Simulation summary

crystal, space group, theory, remark, formation energy per atom [eV atom⁻¹], lab value
ordered Mg0.4Cd0.6O, Imm2, MACE-MPA-0 (machine-learned potential), -, -1.77, -
nadorite (PbSbO2Cl), -, DFT (PBEsol), -, -1.35, -
ordered In0.25Ga0.625Al0.125As, P3m1, DFT-LDA, doubtful: it includes the strain energy of another functional's geometry, -0.30, -
HfPdAgSi2, I-4m2, DFT (PBEsol), -, -0.47, -
ZrNbC, P-62m, rev-vdW-DF2, doubtful: it includes the strain energy of another functional's geometry, -0.15, -
BaV2O6, C2/m, GAM, -, -2.23, "BaV2O6 (C222): formation enthalpy -2280 kJ/mol, or -2.63 eV/atom (298 K, thermochemical tables)"
LiFeCl4, I-4, DFT (PBEsol), -, -1.14, -
PbGe2Si2, Imm2, r²SCAN-L, -, 0.22, -